DFT results

We ran PBEsol on orthorhombic Ga2 Ru1 (space group Fddd, No. 70) (+1% biaxial strain in the (001) plane) (remark: doubtful: the gap is so narrow that the bands may be inverted) and found that its hole effective mass (harmonic mean over directions) is 0.195 m_0.
We ran LDA on monoclinic Al2 Cd4 Sr3 (space group C2/m, No. 12) and found that its calculated VBM–CBM gap is 0.00 eV.
We ran HSE06+D3 on monoclinic C3H4I2O2 (space group P21/c, No. 14) and found that its calculated VBM–CBM gap is 3.98 eV.
We ran r2SCAN on hexagonal Ni5 Ti1 (space group P63/mmc, No. 194) and found that its N(E) within ~0.4 eV of EF is 1.208 states/eV per atom and its energy relative to the Cmmm phase is 111.0 meV atom⁻¹.
When monoclinic Co2 N1 Zr8 (space group C2/m, No. 12) (-1.2% uniaxial strain along [010]) is calculated with r2SCAN, the E_strained − E_unstrained is 1.368 meV atom⁻¹ and the uniaxial stress (tension positive) is -1.952 GPa.
When Ag2Cr3TaS8 (space group R-3m) (spins up-up-down) is calculated with LDA, the total magnetic moment per atom is 0.21 Bohr magnetons per atom.
When cubic Cr4 S8 Sn1 (space group F-43m, No. 216) (spins parallel) is calculated with PBEsol+SOC, the total magnetic moment per atom is 0.89 Bohr magnetons per atom.
When orthorhombic strontium molybdate(IV) (space group Imma, No. 74) (+0.8% biaxial strain in the (001) plane) is calculated with PBEsol+DMFT, the maximum dynamically screened moment of a d shell in the paramagnetic state is 0.500 μ_B, the max. instantaneous d moment is 1.767 μ_B and the mass enhancement m*/m is 1.523.
When Co3Mo3Pt2 (space group Pmm2) is calculated with PBEsol, the total magnetic moment per atom is 0.25 Bohr magnetons per atom.
We ran LDA on C7BrF4N (space group Pna21) (at 4 GPa) and found that its V/N is 11.0 Å³ per atom. As measured, C7BrF4N (Pna21) at ambient pressure has a volume of 14.34 Å³/atom (180 K, diffraction).
We ran r2SCAN on triclinic As4 B2 Ga1 In1 (space group P1, No. 1) and found that its calculated Eg (direct) is 0.428 eV.
When orthorhombic Cl5 K1 Na4 (space group Immm, No. 71) is calculated with PBEsol, the B0 is 24 GPa.
We ran PET-OMat-S (machine-learned potential) on tetragonal Al7 Ca1 Mg1 Sr1 (space group P-4m2, No. 115) (at 6 GPa) and found that its V/N is 20.4 Å³ per atom.
When Ti3MoCo4 (space group R-3m) is calculated with PET-OMat-S (machine-learned potential), the lowest zone-center optical phonon frequency (negative if imaginary) is 124.3 cm-1.
We ran TM on orthorhombic Ca1 Cl8 Mg1 Sr2 (space group Cmmm, No. 65) (+2% biaxial strain in the (100) plane, other dimensions held) and found that its E_strained − E_unstrained is 5.312 meV atom⁻¹ and its average of the two in-plane principal stresses (tension taken as positive) is 1.575 GPa.
We ran SOGGA on trigonal As2 B2 Ga1 N1 (space group P3m1, No. 156) and found that its V/N is 12.9 Å³ per atom.
We ran r2SCAN on monoclinic Ag2 Al1 Ni3 (space group C2/m, No. 12) and found that its V/N is 13.1 Å³ per atom.
We ran EAM (force field) on orthorhombic Cu1 Fe2 Zr3 (space group Cmmm, No. 65) and found that its V/N is 15.8 Å³ per atom.
We ran r2SCAN on monoclinic B1 Mn1 Pb1 (space group P21/m, No. 11) (spins 90° spiral) and found that its total magnetic moment per atom is 0.00 Bohr magnetons per atom.
We ran r2SCAN on Ga3In2SbN3As3 (space group P31m) and found that its V/N is 19.3 Å³ per atom.
We ran PBEsol+DMFT on tetragonal Ba1 Ga6 Ru1 (space group P4/mmm, No. 123) and found that its maximum dynamically screened moment of a d shell in the paramagnetic state is 0.162 μ_B, its max. instantaneous d moment is 1.446 μ_B and its mass enhancement m*/m is 1.084.
We ran PBEsol on monoclinic Fe2 Mn2 Pt3 (space group C2/m, No. 12) (remark: not the ground state) and found that its heat of formation is -0.10 eV/atom.
We ran PBEsol on C7Si (space group P-4m2) and found that its heat of formation is 0.30 eV/atom.
We ran rVV10 on rhombohedral selenium (space group R-3m, No. 166) (at 2 GPa) and found that its V/N is 25.4 Å³ per atom. As measured, Se (P21/c) at ambient pressure has a volume of 30.28 Å³/atom (diffraction).